First-principles data

Experimentally, AlO(OH) (Pnma) has a formation enthalpy of -2.5964 eV/atom (diaspore, 298 K). According to r²SCAN+D3, diaspore (aluminum oxyhydroxide) has a formation energy of -2.5 eV per atom.

Experimentally, Nd2Zr2O7 (Fd-3m) has a formation enthalpy of -967.24 kcal/mol (298 K). According to PBE+D3, neodymium zirconate (Nd$_{2}$Zr$_{2}$O$_{7}$) (No. 227) has a formation energy of -3.5 eV per atom.

Experiment gives NbC (Fm-3m) a formation enthalpy of -140.7 kJ/mol (298 K). According to MS2, rock-salt niobium carbide (No. 225) has a formation energy of -0.6 eV per atom.

Experimentally, Nb3Al (Pm-3n) has a formation enthalpy of -77 kJ/mol (powder, 298 K, Knudsen effusion vapour pressure). According to DFT-PBE, A15 Nb3Al (Pm-3n) has a formation energy of -0.2 eV per atom.

At the revPBE level, EuB6 (Pm-3m) shows a formation energy of -0.5 eV per atom.

At the r²SCAN+D3 level, L21 Ru$_{2}$VGe shows a formation energy of -0.4 eV per atom.

According to vdW-DF-cx, Li2Mo2O5(SeO3)2 (Pmn21) has a formation energy of -1.7 eV per atom.

Measurements on Na2WO4 (Fd-3m) find a formation enthalpy of -1544.7 kJ/mol (single crystal, 298.15 K, solution calorimetry). According to RPBE, Na2WO4 (Fd-3m) has a formation energy of -2.1 eV per atom.

As measured, SnSe (Pnma) has a formation enthalpy of -94.1 kJ/mol, or -0.488 eV/atom (298 K). According to RPA, orthorhombic tin selenide (No. 62) (structure relaxed with r2SCAN+rVV10) (remark: from white Sn) has a formation energy of -0.5 eV per atom.

In the lab, Dy2O3 (Ia-3) shows a formation enthalpy of -1863 kJ/mol (C-type, 298.15 K). At the DFT-PBE level, Dy2O3 (Ia-3) shows a formation energy of -3.6 eV per atom.

At the DFT (LDA) level, Rb$_{2}$In$_{2}$(Te$_{4}$O$_{10}$)(TeO$_{3}$)$_{2}$ (No. 2) shows a formation energy of -1.5 eV per atom.

According to vdW-DF-cx, PbBi2S4 (Pnma) has a formation energy of -0.5 eV per atom.

At the rVV10 level, Cs$_{2}$PdSe$_{8}$ (No. 142) shows a formation energy of -0.5 eV per atom.

At the DFT-PBE level, KYbSiS$_{4}$ (No. 4) shows a formation energy of -1.3 eV per atom.

According to MS2, β-NbPt$_{3}$ has a formation energy of -0.7 eV per atom.

At the HSEsol level, T′-Nd2CuO4 (I4/mmm) shows a formation energy of -2.8 eV per atom.

At the r²SCAN+D3 level, manganese niobate (MnNb$_{2}$O$_{6}$) (No. 60) (remark: D3 may have made this false) shows a formation energy of -2.8 eV per atom.

Measurements on NbBr5 (phase not stated) find a formation enthalpy of -556.2 kJ/mol (298 K). At the revTPSS level, niobium pentabromide (NbBr$_{5}$) (No. 2) (remark: it relaxed far from the starting structure) shows a formation energy of -0.9 eV per atom.

According to optB88-vdW, tetragonal CsAuI$_{3}$ perovskite has a formation energy of -0.8 eV per atom.

At the r²SCAN+rVV10, corrected for spin-orbit coupling level, titanium tin carbide MAX phase shows a formation energy of -0.8 eV per atom.

Experimentally, Ni3S2 (R32) has a formation enthalpy of -47.5 kcal/mol (298 K, H2-H2S equilibrium). At the HSE06+D3 level, rhombohedral nickel subsulfide (remark: D3 may have made this false) shows a formation energy of -0.4 eV per atom.

As measured, SeO2 (P42/mbc) has a formation enthalpy of -230 kJ/mol, or -0.795 eV/atom (298 K). At the PET-OMat (a learned potential that was trained on PBE), at its own relaxed structure and not DFT's level, alpha-selenium dioxide shows a formation energy of -0.7 eV per atom.

In the lab, YAlO3 (Pnma) shows a formation enthalpy of -1813.4 kJ/mol (perovskite, 298 K). At the revPBE level, YAP (yttrium orthoaluminate) shows a formation energy of -3.1 eV per atom.

According to AM05, CsDyCdSe$_{3}$ (No. 63) has a formation energy of -1.4 eV per atom.